Simulation summary

O3-NaO2Rh (space group R-3m), -3% biaxial strain in the (0001) plane / HSE06@PBE / calculated band gap 3.25 eV; vs expt.: unstrained NaO2Rh (R-3m): band gap 1.8 eV (298 K, UV-vis diffuse reflectance)
scandium gallium nitride (ScGaN2) (space group P3m1), -1.5% biaxial strain in the (0001) plane / hybrid DFT (HSE06) / calculated band gap 3.67 eV
silver bismuth sulfide (AgBiS2) (space group R-3m) / HSE06@PBE / calculated band gap 1.08 eV; vs expt.: AgBiS2 (phase not stated): band gap 0.9 eV (reflectivity)
zinc-blende InSb, at 8 GPa / DFT (PBE) / calculated band gap 0.34 eV; vs expt.: InSb (F-43m) at ambient pressure: band gap 0.17 eV (298 K, direct)